SevenNet-0 (machine-learned potential) gives RhHfSi (No. 189) (remark: without LO-TO splitting) a highest phonon wavenumber at q = 0 (without LO–TO splitting) of 338 1/cm.

GGA-PBE predicts that MgLi₂Sb (No. 123) (on the lattice of Li2MgBi) (remark: without LO-TO splitting) has a highest phonon wavenumber at q = 0 (without LO–TO splitting) of 308 1/cm.

r2SCAN+D3(BJ)+SOC predicts that AlBNAs (P-6m2) (remark: without LO-TO splitting) has a highest phonon wavenumber at q = 0 (without LO–TO splitting) of 973 1/cm.

GGA-PBEsol gives wurtzite gallium(III) nitride (+0.5% uniaxial strain along [11-20]) (remark: without LO-TO splitting) a highest phonon wavenumber at q = 0 (without LO–TO splitting) of 677 1/cm. Measurements on unstrained GaN (P63mc) find a highest zone-centre phonon of 692 cm⁻¹ (300 K, inelastic x-ray scattering).

GGA-PBE gives Au₃RbO₂ (No. 164) (remark: without LO-TO splitting) a highest phonon wavenumber at q = 0 (without LO–TO splitting) of 526 1/cm.

PBE+D3 gives SnSSe (No. 186) (-1.5% biaxial strain in the (0001) plane) (remark: without LO-TO splitting) a highest phonon wavenumber at q = 0 (without LO–TO splitting) of 323 1/cm.

WC gives L12 Ag3Au (Pm-3m) (on the lattice of Ag3In) (remark: without LO-TO splitting) a highest phonon wavenumber at q = 0 (without LO–TO splitting) of 159 1/cm.

GGA-PBEsol gives rock-salt zirconium monocarbide (No. 225) (remark: without LO-TO splitting) a highest phonon wavenumber at q = 0 (without LO–TO splitting) of 443 1/cm. In experiments on it, the zone-centre TO phonon is 13 THz, or 434 cm⁻¹ (zone-centre optical mode, TO and LO not distinguished).

SevenNet-l3i5 (machine-learned potential) predicts that Mn₃ISn₂N (No. 160) (remark: doubtful: it relaxed to a cell whose proportions differ from the given one's by over 8%; without LO-TO splitting) has a highest phonon wavenumber at q = 0 (without LO–TO splitting) of 780 1/cm.

PET-OMat-S (machine-learned potential) gives Pb₆C₅Ge (No. 8) (remark: without LO-TO splitting) a highest phonon wavenumber at q = 0 (without LO–TO splitting) of 492 1/cm.

PET-OMat-S (machine-learned potential) gives NiCuRu (No. 156) (remark: without LO-TO splitting) a highest phonon wavenumber at q = 0 (without LO–TO splitting) of 260 1/cm.

MACE-MPA-0+D3(BJ) (machine-learned potential) gives GaIn₂AlO₆ (No. 146) (remark: without LO-TO splitting) a highest phonon wavenumber at q = 0 (without LO–TO splitting) of 646 1/cm.

MACE-MPA-0 (machine-learned potential) predicts that LiYOSe (No. 156) (on the lattice of YLiOTe) (remark: without LO-TO splitting) has a highest phonon wavenumber at q = 0 (without LO–TO splitting) of 428 1/cm.

GGA-PBE predicts that cryolite-type ScNa₃Cl₆ (-2.4% biaxial strain in the (001) plane, other dimensions held) (remark: without LO-TO splitting) has a highest phonon wavenumber at q = 0 (without LO–TO splitting) of 317 1/cm.

GGA-PBEsol predicts that Al₅In (No. 12) (remark: without LO-TO splitting) has a highest phonon wavenumber at q = 0 (without LO–TO splitting) of 290 1/cm.

PET-OMat-S (machine-learned potential) predicts that a nanosheet of MoSe₂ (molybdenum(IV) selenide) (+2.4% uniaxial strain in its plane, at right angles to a shortest lattice vector) (remark: without LO-TO splitting) has a highest phonon wavenumber at q = 0 (without LO–TO splitting) of 343 1/cm.

PET-OMAD-S (machine-learned potential) predicts that ZrLa₂Ca (No. 164) (remark: without LO-TO splitting) has a highest phonon wavenumber at q = 0 (without LO–TO splitting) of 132 1/cm.

SevenNet-0+D3(BJ) (machine-learned potential) gives GeO₂ (germanium oxide) (No. 141) (remark: without LO-TO splitting) a highest phonon wavenumber at q = 0 (without LO–TO splitting) of 825 1/cm. In experiments on GeO2 (rutile-type, P42/mnm), the highest zone-centre phonon is 873 cm⁻¹ (300 K, micro-Raman spectroscopy).

r²SCAN predicts that Li3NbS4 (P-43m) (+2.25% biaxial strain in the (001) plane) (remark: without LO-TO splitting) has a highest phonon wavenumber at q = 0 (without LO–TO splitting) of 482 1/cm.

PET-OMAD-S (machine-learned potential) gives Pb₄PtRh (No. 97) (remark: without LO-TO splitting) a highest phonon wavenumber at q = 0 (without LO–TO splitting) of 143 1/cm.

GGA-PBE gives MgSiO₃ (magnesium metasilicate) (No. 161) (remark: without LO-TO splitting) a highest phonon wavenumber at q = 0 (without LO–TO splitting) of 809 1/cm. Experiment gives MgSiO3 (R-3) a highest zone-centre phonon of 802 cm⁻¹ (powder, 293 K, Raman spectroscopy).

SevenNet-l3i5 (machine-learned potential) predicts that rutile titania (No. 136) (+1.5% biaxial strain in the (001) plane) (remark: without LO-TO splitting) has a highest phonon wavenumber at q = 0 (without LO–TO splitting) of 736 1/cm. In experiments on unstrained TiO2 (rutile, P42/mnm), the highest zone-centre phonon is 826 cm⁻¹ (Raman).

SevenNet-l3i5 (machine-learned potential) gives Nb₂SrC₂ (No. 10) (remark: without LO-TO splitting) a highest phonon wavenumber at q = 0 (without LO–TO splitting) of 588 1/cm.

PET-OMAD-S (machine-learned potential) predicts that a nanosheet of ZnSn₂O₃ (+4% biaxial strain in its plane) (remark: without LO-TO splitting) has a highest phonon wavenumber at q = 0 (without LO–TO splitting) of 508 1/cm.

SevenNet-l3i5 (machine-learned potential) gives PbOSe (No. 198) (remark: without LO-TO splitting) a highest phonon wavenumber at q = 0 (without LO–TO splitting) of 295 1/cm.

DFT-LDA gives NiPtMn₂ (No. 47) (remark: doubtful; without LO-TO splitting) a highest phonon wavenumber at q = 0 (without LO–TO splitting) of 295 1/cm.

EAM (force field) gives Al₃Cu₄Ag₃ (No. 156) (remark: without LO-TO splitting) a highest phonon wavenumber at q = 0 (without LO–TO splitting) of 278 1/cm.

SevenNet-l3i5 (machine-learned potential) predicts that Zr₂AlLiO₆ (No. 25) (remark: without LO-TO splitting) has a highest phonon wavenumber at q = 0 (without LO–TO splitting) of 784 1/cm.

vdW-DF-cx gives CsRbFCl (P4mm) (remark: without LO-TO splitting) a highest phonon wavenumber at q = 0 (without LO–TO splitting) of 173 1/cm.

SevenNet-0 (machine-learned potential) gives CeRu2Si2 (I4/mmm) (-0.5% biaxial strain in the (001) plane) (remark: without LO-TO splitting) a highest phonon wavenumber at q = 0 (without LO–TO splitting) of 348 1/cm.

r²SCAN gives Na2O (Fm-3m) (+2.4% uniaxial strain along [111]) (remark: without LO-TO splitting) a highest phonon wavenumber at q = 0 (without LO–TO splitting) of 302 1/cm.

SevenNet-l3i5 (machine-learned potential) gives GaInSc₂O₆ (No. 164) (remark: without LO-TO splitting) a highest phonon wavenumber at q = 0 (without LO–TO splitting) of 599 1/cm.